- half-Heusler FeNbSb: SevenNet-0 (machine-learned potential) volume 18 Å³ per atom
- geikielite (MgTiO3) [R-3]: r2SCAN volume 10 Å³ per atom [expt.: volume = 10.25 Å³/atom (diffraction)]
- Si3GeC2 [P21]: SevenNet-l3i5 (machine-learned potential) volume 15 Å³ per atom
- thorium rhenium boride (ThReB$_4$) [Cmmm, #65]: PET-OMat-S (machine-learned potential) volume 11 Å³ per atom
- intermetallic Li$_2$Mg [I4/mmm, #139]: PET-OMAD-S (machine-learned potential) volume 20 Å³ per atom
- lanthanum palladium antimonide (LaPd$_2$Sb$_2$) [P4/nmm, #129]: PBE volume 23 Å³ per atom
- GeSe$_2$ [P$\bar{3}$m1, #164]: PBE+D3(BJ) volume 22 Å³ per atom
- 3C-SiC [F-43m]: PBEsol volume 10 Å³ per atom [expt.: volume = 10.35 Å³/atom (diffraction)]